| Formula | Symmetry | System | Functional | Remark | Result | experiment |
|---|---|---|---|---|---|---|
| hexagonal Ti5Ta | #189 | - | DFT-r2SCAN | - | density of states within about 0.2 eV of the Fermi energy 1.347 states/eV per atom | - |
| monoclinic silver metasilicate (Ag2SiO3) | #14 | - | DFT-PBEsol | - | hole effective mass mh* harmonically averaged over directions 1.687 mₑ; arithmetic mean of the Voigt and Reuss shear moduli 20.19 GPa; modulus of elasticity (Hill average) 55.19 GPa; Poisson's ratio (Hill) 0.367; polycrystalline longitudinal sound velocity 4.012 km/s | - |
| tetragonal LaInAl2N4 | #82 | - | DFT-PBEsol | doubtful | ε∞ (isotropic average) 7.136; long-wavelength refractive index n∞ averaged over polarisation directions 2.671 | - |
| rhombohedral BaIr2Co | #160 | - | DFT-r2SCAN | - | lowest zone-centre optic mode frequency (negative when imaginary) 48.57 cm⁻¹ | - |
| cubic Cs6OTe2 | #225 | - | MACE-MPA-0 (machine-learned potential) | - | arithmetic mean of the Voigt and Reuss shear moduli 3.87 GPa; modulus of elasticity (Hill average) 10.54 GPa; elastic constant C11 25.57 GPa; elastic constant C12 6.31 GPa; elastic constant C44 1.87 GPa; Poisson's ratio (Hill) 0.362 | - |
| tetragonal Hf3Ru2Pt | #123 | - | DFT-PBEsol | - | bulk elastic modulus 204 GPa | - |
| cubic magnesium telluride (MgTe) | #216 | - | DFT-r2SCAN | - | atomic volume 34 Å^3/atom | MgTe (P63mc): volume 33.00 Å³/atom (diffraction) |
| orthorhombic GeSiO4 | #65 | biaxial ε∥ = -2%, (001) plane | DFT-PBEsol | - | atomic volume 8 Å^3/atom | - |
| orthorhombic Ni2Ta4S7O5 | #38 | - | r2SCAN+rVV10 | - | density of states within about 0.4 eV of the Fermi energy 0.212 states/eV per atom; largest local spin magnetic moment μ_spin 0.801 μB | - |
| Y2Co2RhPb | C2/m | - | PET-OMat-S (machine-learned potential) | - | arithmetic mean of the Voigt and Reuss shear moduli 34.40 GPa; modulus of elasticity (Hill average) 93.17 GPa; Poisson's ratio (Hill) 0.354; polycrystalline longitudinal sound velocity 4.105 km/s; polycrystalline shear wave velocity 1.950 km/s; Debye temperature from elastic constants 246.8 K | - |
| perovskite KZnF3 | Pm-3m | at 5 GPa | optB88-vdW | - | atomic volume 13 Å^3/atom | KZnF3 (Pm-3m) at ambient pressure: volume 13.29 Å³/atom (diffraction) |
| epsilon1-copper germanide | #59 | - | DFT-r2SCAN | - | atomic volume 12 Å^3/atom | - |